First-principles data

When cesium iron sulfide (CsFeS2) (Immm) (+1.5% uniaxial strain along [010]) is calculated with r2SCAN, the volume per atom is 30.0 Å³ per atom. When unstrained CsFeS2 (Immm) is measured, the volume is 28.79 Å³/atom (diffraction).
We ran PBEsol on anti-ThCr2Si2-type Er2BiO2 (at 12 GPa) and found that its volume per atom is 17.0 Å³ per atom.
When ordered W0.75Mo0.25S2 (Pmm2) (-3.6% biaxial strain in the (010) plane) is calculated with LDA, the volume per atom is 16.0 Å³ per atom.
We ran PBE on lanthanum nickel sulfide (La2NiS4) (I4/mmm) and found that its volume per atom is 23.2 Å³ per atom.
When ZrN (P63/mmc) is calculated with PBEsol, the volume per atom is 12.3 Å³ per atom. In experiments on ZrN (Fm-3m), the volume is 11.99 Å³/atom (diffraction).
When manganese palladium germanide (Mn4Pd7Ge6) (Im-3m) is calculated with PBE, the volume per atom is 16.1 Å³ per atom.
We ran PBEsol+D3(BJ) on CdIn2Se2Te2 (C2) (-1.5% uniaxial strain along [100]) and found that its volume per atom is 30.0 Å³ per atom.
We ran PBE on Ga3AlNAs3 (Cm) and found that its volume per atom is 20.2 Å³ per atom.
We ran rigid-ion Morse (force field) on magnesium zinc oxide (Mg5ZnO6) (Cmmm) (at 5 GPa) and found that its volume per atom is 9.2 Å³ per atom.
We ran MACE-MPA-0 (machine-learned potential) on MgSiAs2 (R-3m) (+1% biaxial strain in the (0001) plane) and found that its volume per atom is 19.0 Å³ per atom.
We ran PBE on iron manganese aluminum oxide (Fe2MnAlO6) (P4/mmm) (at 8 GPa) and found that its volume per atom is 9.6 Å³ per atom.
We ran r2SCAN on tantalum molybdenum nitride (TaMo3N4) (R-3m) (at 3 GPa) and found that its volume per atom is 10.2 Å³ per atom.
We ran PBEsol on titanium vanadium oxide (Ti3VO8) (Cmmm) (+2.4% biaxial strain in the (100) plane) and found that its volume per atom is 10.6 Å³ per atom.
When TlBiTeSe (P4/mmm) is calculated with PBE, the volume per atom is 31.5 Å³ per atom.
When copper indium tin phosphide (CuInSn2P4) (I-4) (+2.4% uniaxial strain along [001]) is calculated with PBE, the volume per atom is 24.6 Å³ per atom.
We ran PET-OMat-S (machine-learned potential) on chromium iron iridium germanide (CrFeIr4Ge2) (R-3m) and found that its volume per atom is 14.4 Å³ per atom.